optB88-vdW gives cubic CoCuAl2 (Fm-3m) a calculated energy gap of 0.00 eV. revPBE0 predicts that trigonal Mg2SeTe (P3m1) (under an applied pressure of 1.5 GPa) has a calculated energy gap of 3.44 eV. HSE06 gives Ca3Al2O6 (I4/mmm) a lowest optical phonon frequency at Γ (imaginary shown as negative) of 128.0 cm^-1. r2SCAN gives cubic VFeCoZn (F-43m) an enthalpy of formation of -0.01 eV atom⁻¹. PET-OMAD-S (machine-learned potential) predicts that cubic CsRbV2N4 (F-43m) (under uniaxial strain of -2% in the [110] direction) has a lowest optical phonon frequency at Γ (imaginary shown as negative) of -39.45 cm^-1. LDA predicts that orthorhombic CoMo3 (Immm) (under uniaxial strain of -0.5% in the [001] direction) has an electronic density of states near the Fermi level (within about 0.2 eV) of 1.241 states/eV per atom, an avg. Fermi velocity v_F of 2.977 10⁵ m/s, a DOS spin polarization near E_F of -21.38 % and a largest local magnetic moment (spin contribution) of 0.853 μ_B. PBEsol predicts that rhombohedral RbLiBr2 (R-3m) (remark: without LO-TO splitting) has a top zone-centre optical mode of 256 cm^-1. PBEsol predicts that tetragonal Cd3Pt4Ag (I4/mmm) has a lowest optical phonon frequency at Γ (imaginary shown as negative) of 72.46 cm^-1. DD-r2SCANH+SOC predicts that tetragonal Ag2ScBO4 (I-4) has a calculated smallest direct gap of 3.614 eV. r2SCAN gives LiAu (P4/nmm) (4 + 4 superlattice) a calculated energy gap of 0.00 eV. Experimentally, ZnTe (F-43m) has a band gap of 2.26 eV (cubic, 300 K). r2SCAN gives cubic ZnTe (zinc telluride) (F-43m) a calculated energy gap of 1.79 eV. PBEsol predicts that orthorhombic LaYMo2N6 (Amm2) (remark: doubtful) has a total (electronic + ionic) dielectric constant of 26.3. PBEsol gives tetragonal BaPt2In2 (I4/mmm) a calculated energy gap of 0.00 eV. r2SCAN predicts that tetragonal Mn3Pt2 (P4/mmm) (uniaxial strain ∥ [100]: +2%, transverse dimensions constant) (remark: not the ground state) has an electronic density of states near the Fermi level (within about 0.2 eV) of 0.413 states/eV per atom, a DOS spin polarization near E_F of -38.04 % and a largest local magnetic moment (spin contribution) of 4.177 μ_B. rVV10 gives monoclinic Sb3AsO2S4 (Cm) (remark: doubtful) an average electron effective mass of 0.41 mₑ. LDA predicts that hexagonal YZrNi4Ga2 (P-6m2) has an enthalpy of formation of -0.62 eV atom⁻¹. TASK gives CsLuScF7 (Amm2) (remark: doubtful) an average electron effective mass of 4.86 mₑ. HISS predicts that hexagonal Mn3Ge (P63/mmc) (+2.4% biaxial strain in the (0001) plane) (remark: without LO-TO splitting) has a top zone-centre optical mode of 229 cm^-1. HSE06 gives tetragonal AgBiOSe (P4/nmm) (ε_biax = -3% in the (110) plane) a V/N of 18.2 Å³ per atom. MS0 gives trigonal CdGeTeO6 (P312) a reciprocal of the direction-averaged inverse hole effective mass of 1.124 mₑ. TM gives hexagonal Mn3SnGe2 (P6/mmm) a V/N of 15.5 Å³ per atom. Measurements on unstrained PtCoO2 (delafossite 3R, R-3m) find a band gap of 0 eV (metallic, no gap). r2SCAN+SOC predicts that PtCoO2 (R-3m) (-1.5% biaxial strain in the (10-10) plane) has a calculated energy gap of 0.00 eV. PET-OMat-S (machine-learned potential) gives monoclinic Mn2FeCoHfZrSi4 (P2) a VRH shear modulus G of 76.77 GPa, a polycrystalline Young's modulus (Hill) of 199.2 GPa, a largest normal-mode wavenumber at the simulation cell's Brillouin-zone center of 492.6 cm^-1, a mixing enthalpy with respect to C222 Mn2Fe2HfZrSi4 and C222 Mn2Co2HfZrSi4 of -8.826 meV per atom, a ν_VRH of 0.297 and a longitudinal wave velocity of the polycrystalline aggregate of 6.089 km/s. HSE06 predicts that triclinic BaSrAl4O8 (P1) (remark: doubtful: the cell and its end members may not have kept one structure) has a mixing enthalpy with respect to C2 SrAl2O4 and C2 BaAl2O4 of 4.450 meV per atom. HSE06 predicts that monoclinic Ca6SSe5 (C2/m) has a calculated energy gap of 3.04 eV. DD-PBE0 predicts that tetragonal ScGaAl2N4 (P-42m) (ε_biax = +1.5% in the (001) plane) has a calculated energy gap of 4.31 eV. LDA predicts that tetragonal ZnPbP2 (I-42d) (+3% biaxial (001) strain at constant perpendicular cell length) (remark: without LO-TO splitting) has a top zone-centre optical mode of 319 cm^-1. PET-MAD-S 1.6 (machine-learned potential) gives tetragonal BaSrCu2S2F2 (P4mm) (remark: without LO-TO splitting) a top zone-centre optical mode of 312 cm^-1. r2SCAN+rVV10 gives Pb2STe (R-3m) (at 2 GPa) a V/N of 28.9 Å³ per atom. PBEsol gives monoclinic CuInZrSe3 (P21/m) a lowest optical phonon frequency at Γ (imaginary shown as negative) of 38.84 cm^-1. PBEsol gives tetragonal ZrAsP (P4/nmm) (remark: without LO-TO splitting) a top zone-centre optical mode of 326 cm^-1. r2SCAN+D3(BJ) gives orthorhombic Li2CdSiS2Te2 (Fmm2) an enthalpy of formation of -0.87 eV atom⁻¹.